Computed values

BaTiSe3 in P4mm by DFT-PBEsol => atomic volume 25 Å³/atom
Hf3ZrRu4 in Pmmm by DFT-PBEsol => atomic volume 17 Å³/atom
BaCaIrZn6 in P3m1 by DFT-PBEsol => atomic volume 19 Å³/atom
Zr3AlN in Cmcm, under uniaxial strain of +2% in the [010] direction by DFT (LDA) => atomic volume 17 Å³/atom
HfZrMo4O16 in C2, (001)-plane biaxial strain: -0.5% by PET-OMAD-S (machine-learned potential) => atomic volume 13 Å³/atom
CuAuLi8 in I41/a by HSE12s => atomic volume 17 Å³/atom
gamma-MoNi3, (001)-plane biaxial strain: +2.4% by DFT-r2SCAN => atomic volume 12 Å³/atom; vs lab value: unstrained MoNi3 (Pmmn): volume = 11.90 Å³/atom (diffraction)
LaAlO3 in P21/m by DFT-PBEsol => atomic volume 14 Å³/atom; vs lab value: LaAlO3 (Pm-3m): volume = 11.08 Å³/atom (diffraction)
ordered Sr0.25Ca0.75Mg in P4/mmm by DFT-HSE06 => atomic volume 33 Å³/atom
Au3Bi3Te5Se in Cm by DFT-r2SCAN (remark: doubtful: the cells may differ in a second way, such as a distortion that only some of them made, so their differences needn't come from the stated change) => atomic volume 31 Å³/atom
TaMoCo5Ni in P4/mmm by DFT-PBEsol => atomic volume 11 Å³/atom
Hf3SiC in Cmcm by DFT-r2SCAN => atomic volume 16 Å³/atom
Zr2AuGa3 in R-3m, (11-20)-plane biaxial strain: -1.2% by PET-MAD-S 1.6 (machine-learned potential) => atomic volume 17 Å³/atom
CF4 in Fdd2 by rev-vdW-DF2 => atomic volume 13 Å³/atom; vs lab value: CF4 (C2/c): volume = 13.28 Å³/atom (diffraction)
Li2CaAg2P2 in R-3m by DFT-r2SCAN => atomic volume 17 Å³/atom
Sb2SSe2 in Cc by DFT-r2SCAN (remark: doubtful: it relaxed to a cell whose proportions differ from the given one's by over 8%) => atomic volume 34 Å³/atom
C11H15CuCl2N2O2 in P1 by rVV10 (remark: doubtful: the cell isn't fully relaxed) => atomic volume 10 Å³/atom
theta-TaN in P-6m2, (10-10)-plane biaxial strain: -2.4% by DFT (LDA) => atomic volume 10 Å³/atom; vs lab value: unstrained TaN (P-6m2): volume = 10.78 Å³/atom (diffraction)
C12H16Cl4N2O6Pt in P-1, at 8 GPa by r2SCAN+D3(BJ) => atomic volume 9 Å³/atom; vs lab value: C12H16Cl4N2O6Pt (P-1) at ambient pressure: volume = 11.36 Å³/atom (173 K, diffraction)
Ag2ZnSiO4 in C2/m by MACE-MPA-0 (machine-learned potential) => atomic volume 12 Å³/atom; vs lab value: Ag2ZnSiO4 (Pc): volume = 12.98 Å³/atom (diffraction)
C6H18Si2Te in C2/c by rVV10 => atomic volume 11 Å³/atom
ordered Ge0.25Si0.75 in P3m1 by DFT-PBEsol => atomic volume 21 Å³/atom
TiSnS2Se2 in P-3m1 by rev-vdW-DF2 => atomic volume 23 Å³/atom
CoNi3 in I4/mmm by SevenNet-l3i5 (machine-learned potential) => atomic volume 11 Å³/atom
Hg4Te2SSe in Cm by DFT-r2SCAN => atomic volume 32 Å³/atom
ordered Sn0.5Si6.5Pb in P-42m, (001)-plane biaxial strain: +2.4% by GFN1-xTB (tight binding) => atomic volume 25 Å³/atom
Hf3SiO8 in I-42m by DFT-HSE06 => atomic volume 11 Å³/atom
C6H4ClN3 in P-1 by r2SCAN+rVV10 => atomic volume 10 Å³/atom; vs lab value: volume = 10.63 Å³/atom (100 K, diffraction)
Nb3In in P4/mmm by r2SCAN+SOC => atomic volume 19 Å³/atom; vs lab value: Nb3In (Pm-3n): volume = 18.64 Å³/atom (diffraction)
CTe2 in P42/mnm by r2SCAN+D3(BJ) => atomic volume 36 Å³/atom
Sc4IrAu2Zn in R-3m by DFT-HSE06 => atomic volume 19 Å³/atom
PdPt3Si4 in P-1 by PET-OMat-S (machine-learned potential) => atomic volume 15 Å³/atom